Simulation summary

According to DFT-PBEsol, Ge₃Mg₄N₈Si [P1] has a volume of 11.5 Å³/atom.
At the DFT-r2SCAN level, AuCuPd₂V₆ [Amm2] shows a volume of 13.8 Å³/atom.
As measured, Pt3Zn (Pm-3m) has a volume of 14.75 Å³/atom (diffraction). According to DFT (LDA), Pt₃Zn [I4/mmm] has a volume of 14.3 Å³/atom.
In the lab, unstrained Pb3O4 (P42/mbc) shows a volume of 18.20 Å³/atom (293 K, diffraction). According to PET-OMat-S (machine-learned potential), red lead [Pbam] (-1.5% (100) biaxial strain) has a volume of 17.4 Å³/atom.
According to DFT-HSE06, AgCdCuGeSe₄ [I4̄] has a volume of 25.0 Å³/atom.
At the DFT-PBEsol level, RbLi2ScAs2 [P-3m1] shows a volume of 22.0 Å³/atom.
According to PET-OMat-S (machine-learned potential), HfTiN2 [Pmmn] has a volume of 10.8 Å³/atom.
At the DFT-HSE06 level, C₃Hf₂Nb₃Ti [R3] shows a volume of 14.5 Å³/atom.